Calculated properties

TiSn3S4Se4 in Cm, +1.5% uniaxial strain along [100] | PBEsol | calculated VBM–CBM gap 0.00 eV
indium monosulfide, isolated sheet, in the unit cell of InSe | PBEsol | calculated VBM–CBM gap 1.21 eV
Cd1 Mg1 O6 Sn2 in R3, -1.2% isotropic strain within the (11-20) plane | HSE06 | calculated VBM–CBM gap 3.22 eV
C2 Ta1 V1 in R-3m, +2% isotropic strain within the (10-10) plane | PBE | calculated VBM–CBM gap 0.00 eV
InGaAl2As3Sb in P21, at 4.5 GPa | PW91 | calculated VBM–CBM gap 0.86 eV
SnGeBi4Te8, sheet | HSEsol (remark: doubtful: the k-points may have missed a band edge, or a crossing of bands) | calculated VBM–CBM gap 0.43 eV
ordered W₀.₅Mo₀.₅N in Pmma, +3% [010] uniaxial strain | PBE | calculated VBM–CBM gap 0.00 eV
boron nitride in P-6m2, pressure: 2 GPa | GW (G0W0 from PBE) | calculated VBM–CBM gap 5.91 eV [measured: BN (P-6m2) at ambient pressure: optical gap 6.04 eV (deep-UV cryogenic micro-photoluminescence of the exciton)]
sodium niobium oxide in R3m, +1.5% biaxial strain parallel to (0001), zero out-of-plane strain | HSE06 | calculated VBM–CBM gap 3.93 eV [measured: unstrained NaNbO3 (Pbcm): band gap 3.48 eV]
ordered Ge₀.₃₇₅Si₀.₆₂₅ in R3m | HSE06 | calculated VBM–CBM gap 1.09 eV
FeNbSe4 in P-6m2, +2.4% biaxial strain in the (0001) plane | LDA | calculated VBM–CBM gap 0.00 eV
MgCd2ZnS4 in P3m1, P3m1 order with 10% unlike pairs | HSE06@PBE | calculated VBM–CBM gap 2.37 eV